{"compound": "SnZr2HfS8", "space_group": "C2/m, no. 12", "system": "-3% biaxial strain in the (001) plane", "method": "GGA-PBE", "calculated band-gap energy [eV]": 0.00}
{"compound": "Cs3Bi7Se12", "space_group": "Cm", "system": "+2% uniaxial strain along [100]", "method": "PET-OMat-S+D3(BJ) (machine-learned potential)", "E(ε) − E(0) [meV atom⁻¹]": 1.236, "uniaxial stress σ (positive in tension) [GPa]": 0.590}
{"compound": "AgI-IV", "method": "PBE+D3(BJ)", "total-energy difference E − E_P63mc [meV atom⁻¹]": 1.02}
{"compound": "SiO2", "space_group": "P6222", "system": "-1% biaxial strain in the (0001) plane", "method": "HSE06@PBE", "calculated direct gap E_g,dir [eV]": 7.600, "experimental value": "unstrained SiO2 (P42/mnm): optical gap 8.75 eV (single crystal, 290 K, optical absorption threshold)"}
{"compound": "Pt3Fe", "space_group": "P4/mmm, no. 123", "system": "at 6 GPa", "method": "GGA-PBEsol", "magnetic moment [μB per atom]": 0.00, "experimental value": "Pt3Fe (disordered fcc, Fm-3m) at ambient pressure: saturation moment per atom 1 μB (disordered by cold working, low temperature)"}
{"compound": "A15 GaMo3", "space_group": "Pm-3n, no. 223", "method": "LDA", "DOS near E_F (about ±0.2 eV) [states/eV per atom]": 0.447}
{"compound": "SnSiO4", "space_group": "Cmmm", "system": "-1% biaxial strain in the (010) plane", "method": "SevenNet-l3i5 (machine-learned potential)", "remark": "without LO-TO splitting", "highest-frequency Γ mode without LO–TO splitting [cm⁻¹]": 821}
{"compound": "NaCl-type GaN", "method": "HSE06", "calculated band-gap energy [eV]": 1.87, "experimental value": "GaN (2H, P63mc): band gap 3.44 eV (direct)"}
{"compound": "ZnCdSeTe", "space_group": "P3m1, no. 156", "system": "+2.4% uniaxial strain along [11-20]", "method": "GGA-PBE", "cell volume per atom [Å³/atom]": 29.4}
{"compound": "Sc4Cr6RuGe6", "space_group": "I4mm", "method": "GGA-PBE", "maximum local spin moment [μB]": 2.410}
{"compound": "NiSi", "space_group": "Pmmn", "method": "GGA-PBEsol", "remark": "doubtful: it includes the strain energy of another functional's geometry", "heat of formation [eV atom⁻¹]": -0.53, "experimental value": "NiSi (Pnma): formation enthalpy -89.6 kJ/mol (298 K)"}
{"compound": "InYO3", "space_group": "R32, no. 155", "method": "SevenNet-l3i5+D3(BJ) (machine-learned potential)", "heat of formation [eV atom⁻¹]": -2.59}
{"compound": "In2Cu3Ni3", "space_group": "R-3m, no. 166", "method": "r²SCAN", "DOS near E_F (about ±0.2 eV) [states/eV per atom]": 0.498}
{"compound": "InS", "system": "freestanding sheet, +1.5% uniaxial strain in its plane, at right angles to a shortest lattice vector, other dimensions held", "method": "LDA", "remark": "doubtful", "m_h* (harmonic average over directions) [mₑ]": 3.095}
{"compound": "Ni6Si2Ge", "space_group": "P-6, no. 174", "method": "PET-OMat-S (machine-learned potential)", "cell volume per atom [Å³/atom]": 11.4}
{"compound": "Bi2SnHg", "space_group": "R3m, no. 160", "method": "PET-OMat-S (machine-learned potential)", "heat of formation [eV atom⁻¹]": 0.15}
{"compound": "β-PdCu", "method": "GGA-PBE", "Fermi velocity averaged over the Fermi surface [10⁵ m/s]": 3.796}
{"compound": "Ga2NI", "space_group": "P-6m2, no. 187", "method": "LDA", "DOS near E_F (about ±0.2 eV) [states/eV per atom]": 0.159}
{"compound": "HfTi3N4", "space_group": "Cmmm", "system": "+3% biaxial strain in the (100) plane", "method": "r²SCAN", "calculated band-gap energy [eV]": 0.00}
{"compound": "GeSiO4", "space_group": "C2", "system": "+0.75% biaxial strain in the (001) plane", "method": "GGA-PBE", "E(ε) − E(0) [meV atom⁻¹]": 0.153, "mean in-plane stress σ_∥ (positive = tensile) [GPa]": 0.533}
{"compound": "TaTi2NbGe4", "space_group": "Pmmm, no. 47", "system": "at 16 GPa", "method": "r²SCAN", "cell volume per atom [Å³/atom]": 14.9}
{"compound": "NiIrMn6", "space_group": "P4/mmm, no. 123", "method": "LDA", "DOS near E_F (about ±0.2 eV) [states/eV per atom]": 1.297, "maximum local spin moment [μB]": 0.004}
{"compound": "4H-ZnS", "space_group": "P63mc, no. 186", "system": "+0.8% biaxial strain in the (0001) plane", "method": "MACE-MPA-0+D3(BJ) (machine-learned potential)", "cell volume per atom [Å³/atom]": 19.7, "experimental value": "unstrained ZnS (4-layer polytype, P63mc): volume 19.81 Å³/atom (diffraction)"}
{"compound": "cubic TaC", "method": "optB88-vdW", "incompressibility [GPa]": 324, "experimental value": "bulk modulus 344 GPa (room-temperature experiment of Brown et al. 1966)"}